optB86b-vdW run on germanium-III, Sb_Ge defect (site 1 of 2), 1 in every 24 substituted (remark: doubtful) finished: substitution energy = 0.41 eV
Stillinger-Weber (force field) run on ZnCd4S4Se [Cm] finished: volume = 24.3 Å³ per atom
PET-OMAD-S (machine-learned potential) run on Si3GeSn2 [Imm2] finished: bulk modulus = 62 GPa
PBE run on LaGdO2S [P3m1] finished: largest spin moment on one atom = 6.773 μB
PBEsol run on SiS2 (silicon disulfide), Se_S defect in a sheet, 1 in every 24 substituted finished: ionization potential = 5.41 eV
r2SCAN run on Ti2CN [R-3m] finished: density of states within about 0.4 eV of the Fermi level = 0.317 states/eV per atom
PBEsol run on rock-salt KCl [Fm-3m], neutral Cl vacancy, 32-atom cell, Cl-rich (remark: doubtful: it includes the strain energy of another functional's geometry) finished: formation energy = 5.06 eV
SevenNet-0 (machine-learned potential) run on Li4Na3AgS4 [P-43m] finished: bulk modulus = 38 GPa
HSEsol run on ZrO2 (zirconium dioxide) [Pnma] finished: calculated smallest direct gap = 5.909 eV [expt.: ZrO2 (monoclinic, P21/c): smallest direct gap = 5.3 eV (electron energy loss spectroscopy)]
PET-OMAD-S+D3(BJ) (machine-learned potential) run on MgCu2GeTe4 [I-4], neutral Li_i defect, 32-atom host supercell, chemical potentials taken from the elemental phases finished: formation energy = -1.06 eV
vdW-DF-cx run on (11-20) NiPt surface [P-6m2], thickness t = 9.4 Å finished: net magnetic moment = 0.50 μB per atom
PBE run on (0 1 0) CuIn2 surface [C2/m], thickness t = 5.3 Å finished: mean distance to the nearest neighbour = 2.650 Å, distance between the film's outermost nuclei = 3.735 Å, shortest distance between two atoms = 2.479 Å